With PBE, we obtain for Ag2 O4 Pd1 (P4_2/mmc, No. 131) (no spin) a density of 6.79 g/cm³, a cohesive energy of 3.15 eV/atom and a states at Fermi level of 0.21 per eV per atom.
With r2SCAN, we obtain for ordered AgI0.5Cl0.5 (R32, No. 155) a formation energy of -0.4 eV/atom.
Calculations on Hg1 P2 Sr2 (I4/mmm, No. 139) with HSE06 yield a calculated least direct gap of 1.73 eV.
Calculations on Hf1 O3 Ra1 (Pm-3m, No. 221) with HSE06 yield a calculated band gap of 5.2 eV.
Calculations on Ag1 Au1 F8 (C2/m, No. 12) with PBE yield a calculated least direct gap of 0.30 eV.
With r2SCAN, we obtain for B1 Lu1 (Fm-3m, No. 225) a formation energy of 0.2 eV/atom.
Calculations on Be1 Hf1 Ir1 (Pnma, No. 62) with PBE yield a formation energy of -0.8 eV/atom.
With r²SCAN+rVV10, we obtain for C1 Cd1 Dy3 (Pm-3m, No. 221) a volume of 24 Å³/atom.
Calculations on Pa3Ge7Si2 (Amm2) with r2SCAN yield a volume of 20 Å³/atom.
Calculations on CoCr2O4 spinel with r²SCAN+U yield a net magnetic moment of 0.4 μB/atom. Experiment gives it a net moment of 0.0114 μB/atom (the net moment of a conical spiral, on a single crystal).
With r2SCAN, we obtain for Na2BeSi5O12 (I-4) a formation energy of -2.9 eV/atom.
With r²SCAN+D4, we obtain for Br3 I1 Nb1 (Immm, No. 71) a volume of 32 Å³/atom.
Calculations on Ag1 C2 K1 O5 (P1, No. 1) with DD-r²SCANH with spin-orbit coupling yield an excess of the least direct gap over the band gap by DD-r2SCANH of 0.00 eV.
With HSE06, we obtain for Br6 Cs2 Pd1 (P-3m1, No. 164) a calculated least direct gap of 1.68 eV.
With HSE06, we obtain for CsRbSe (P4/mmm) a calculated least direct gap of 2.72 eV.
Calculations on Ge3 Ir1 Ni3 Sb1 (Pm, No. 6) with r2SCAN yield a net magnetic moment of 0.0 μB/atom.
With r2SCAN, we obtain for V3Ni3BeSi2 (P-62m) a volume of 12 Å³/atom.
With HSE06, we obtain for BiSeBr (Pnma) a calculated band gap of 2.2 eV. Measurements on it find an optical gap of 1.5 eV (light polarised E parallel to c).
With HSE06, we obtain for Cs2 Mn2 S4 Zn1 (P4_2/nnm, No. 134) a calculated band gap of 3.7 eV.
Calculations on Cl3 Ti1 (P-1, No. 2) with r²SCAN+U yield a density of 2.23 g/cm³ and an energy above competing phases of 147 meV/atom. Experiment gives Cl3 Ti1 (phase not stated) a density of 2.71 g/cm³.
With DD-r²SCANH with spin-orbit coupling, we obtain for Bi1 Cs1 Te2 (R-3m, No. 166) an excess of the least direct gap over the band gap by DD-r2SCANH of 0.16 eV.
Calculations on Cs1 F4 Pd1 (Imma, No. 74) with r2SCAN yield a density of 4.98 g/cm³, an energy above competing phases of 32 meV/atom and a cohesive energy of 3.47 eV/atom.
With PET-MAD, we obtain for Ga1 Pt2 Sc1 (Cmcm, No. 63) (temperature: 1200) a mean linear thermal expansion from 300 K to 1200 K in dynamics under a universal potential of 15.3 10⁻⁶/K and a largest less least expansion among the cell's axes, from 300 K to 1200 K, in dynamics under a universal potential of 16.2 10⁻⁶/K.
Calculations on F6 K2 Pt1 Zn1 (Fm-3m, No. 225) with r2SCAN yield a density of 5.05 g/cm³, an energy above competing phases of 204 meV/atom and a cohesive energy of 3.70 eV/atom.